Simulation summary

When SrMgZn2In2 [P-3m1, trigonal] is calculated with DFT (r2SCAN), the average volume per atom is 23.7 Å³ per atom. When ordered Mg0.5Zn0.5Pd [Fm-3m, cubic] is calculated with DFT (PBEsol), the average volume per atom is 14.4 Å³ per atom. When Ti4InN3 [P6_3/mmc, hexagonal] is calculated with DFT (r2SCAN), the average volume per atom is 11.9 Å³ per atom. We ran DFT (PBEsol) on D022 NbPd3 [I4/mmm, tetragonal] (-1.5% biaxial strain in the (110) plane) and found that its average volume per atom is 14.7 Å³ per atom. As measured, unstrained NbPd3 (I4/mmm) has a volume of 14.90 Å³/atom (diffraction). When ordered Sr2Zn0.5Cd0.5 [P4/nmm, tetragonal] is calculated with PET-MAD-S 1.6 (machine-learned potential), the average volume per atom is 39.1 Å³ per atom. We ran PET-OMat-S (machine-learned potential) on TaAuGa2 [P4/mmm] and found that its average volume per atom is 16.6 Å³ per atom. When MoAlO2 [R-3m, rhombohedral] (at 8 GPa) is calculated with DFT (r2SCAN), the average volume per atom is 10.6 Å³ per atom. When Cu7Sn3 [C2/m, monoclinic] (+3% uniaxial strain along [001]) is calculated with DFT (PBEsol), the average volume per atom is 14.6 Å³ per atom. When Mn2CoGe [F-43m, cubic] (at 8 GPa) is calculated with DFT (PBEsol), the average volume per atom is 11.0 Å³ per atom. We ran HSE06+D3 on C10H6S2 [P-1, triclinic] (at 0.5 GPa) and found that its average volume per atom is 11.1 Å³ per atom. Experiment gives C10H6S2 (P-1) at ambient pressure a volume of 11.80 Å³/atom (298 K, diffraction). We ran r2SCAN+D3(BJ) on hafnium triselenide (HfSe3) [P2_1/m, monoclinic] (+1.5% uniaxial strain along [010]) and found that its average volume per atom is 23.6 Å³ per atom. We ran PET-OMat-S (machine-learned potential) on Fe2Co5Ni5 [C2/m] (+1% biaxial strain in the (010) plane) and found that its average volume per atom is 11.0 Å³ per atom.